[PBE+D3(BJ)] WVS4 (tungsten vanadium sulfide) [P-6m2, No. 187], ε_biax = -1.5% in the (10-10) plane: theoretical band gap = 0.00 eV
[MEAM (force field)] CrMn2 intermetallic [Fmmm, No. 69]: average volume per atom = 12.3 Å³/atom
[DFT (r2SCAN)] YGa2N3 [P21/m]: electron effective mass = 0.26 mₑ
[DFT-PBE] WTeO6 [R-3], +3% biaxial strain in the (0001) plane (remark: without LO-TO splitting): highest optical phonon frequency at Γ = 928 1/cm
[DFT-PBE] Rb4PdPtC4 (rubidium palladium platinum carbide) [C2/m, No. 12], applied [010]–[100] shear of +1.5% (remark: doubtful): electron effective mass = 0.35 mₑ
[DFT-PBEsol] CsPbI3 (cesium lead iodide) [Amm2, No. 38]: formation energy per atom = -1.19 eV per atom [lab value: CsPbI3 (Pnma): formation enthalpy = -538.9 kJ/mol, or -1.117 eV/atom (solution calorimetry in DMSO)]
[DFT-PBE] α-MnS (remark: not the ground state): electronic density of states near the Fermi level (within about 0.2 eV) = 0.532 states/eV per atom, Fermi velocity averaged over the Fermi surface = 5.587 10⁵ m/s, spin polarisation in the vicinity of the Fermi level = -8.33 %, modulus of rigidity (Hill average) = 40.12 GPa, isotropic Young's modulus in the Voigt–Reuss–Hill (VRH) scheme = 96.51 GPa, stiffness matrix element C11 = 114.0 GPa [lab value: C11 = 143 GPa (NaCl structure)]
[DFT (LDA)] GeSi2C3 [P3m1, No. 156], with the lattice vectors of PbSi2C3: theoretical Eg (direct) = 2.953 eV
[DFT-PBEsol] TiVMoN3 [P3m1], at 4 GPa: average volume per atom = 9.1 Å³/atom
[PBE0] Sc2Ti2O7 (scandium titanium oxide) [Fd-3m, No. 227]: theoretical Eg (direct) = 4.673 eV
[DFT-PBE] CuScSe2 (copper scandium selenide) [I-42d, No. 122] (remark: doubtful): reciprocal of the direction-averaged inverse hole effective mass = 1.629 mₑ
[PBE+U] Ba2CoMnO5 [Ima2]: largest atomic spin magnetic moment = 3.850 μ_B
[DFT (r2SCAN)] AuAg2Bi2 intermetallic [Cmce, No. 64]: theoretical band gap = 0.00 eV
[PW91] rock salt ZnO [Fm-3m, No. 225], +2% axial strain in the [110] direction: average volume per atom = 10.2 Å³/atom [lab value: unstrained ZnO (P63mc): volume = 11.80 Å³/atom (diffraction)]
[DFT-PBE] Hf2ZrTiO8 (hafnium zirconium titanium oxide) [P-42m, No. 111], (001)-plane biaxial strain: -4.5%, cell clamped out of plane: average distance from each atom to its closest neighbor = 1.957 Å, shortest O–neighbor distance in the first coordination shell = 1.846 Å, longest center-to-vertex distance in the O coordination polyhedron = 2.107 Å
[DFT (r2SCAN)] AlIn2GaAs4 (aluminum indium gallium arsenide) [P-42m, No. 111]: electron effective mass = 0.05 mₑ
[MACE-MPA-0 (machine-learned potential)] Mg4Ni3 intermetallic [C2/m, No. 12]: average volume per atom = 16.3 Å³/atom
[DFT-PBEsol] MoSe2 (molybdenum selenide), free-standing 2D crystal: average in-plane Young's modulus of the sheet = 113.2 N/m
[DFT-PBE] CuSbTe2 [R3m, No. 160] (remark: doubtful): unit-cell edge length a = 4.429 Å, length of lattice vector c = 23.06 Å
[DFT-PBEsol] HfTaMoC3 (hafnium tantalum molybdenum carbide) [P-3m1, No. 164], P = 20 GPa: average volume per atom = 10.5 Å³/atom
[DFT-PBE] Nb6InGa [Pm-3]: electronic density of states near the Fermi level (within about 0.2 eV) = 1.422 states/eV per atom
[GFN1-xTB (tight binding)] NbW3Se8 (niobium tungsten selenide) [Imm2, No. 44], ε_biax = -2% in the (010) plane: average volume per atom = 17.9 Å³/atom
[DFT-PBEsol] LiCrS2 (lithium chromium sulfide) [C2/m, No. 12], ε_biax = +0.8% in the (001) plane: longest center-to-vertex distance in the S coordination polyhedron = 2.576 Å, strain along the (001) plane normal = -0.484 %
[MACE-MPA-0 (machine-learned potential)] ZrTi4N5 [R-3m], -0.8% biaxial strain in the (0001) plane: average volume per atom = 10.0 Å³/atom